{"formula": "calcium osmium oxide (CaOsO3)", "sg": "I4/mcm, tetragonal", "xc": "r²SCAN", "density of states within about 0.2 eV of the Fermi level [states/eV per atom]": 0.519}
{"formula": "δ-TiN", "xc": "GGA-PBEsol", "volume [Å³/atom]": 9, "experimental value": "volume = 9.51 Å³/atom (diffraction)"}
{"formula": "perovskite YCrO3", "case": "-2% isotropic strain within the (100) plane", "xc": "GGA-PBEsol", "remark": "not the ground state", "net moment [μB/atom]": 0.6}
{"formula": "Ta3Co2Ga6 intermetallic", "sg": "Pmmn, orthorhombic", "xc": "GGA-PBE", "largest spin moment on one atom [μB]": 0.000}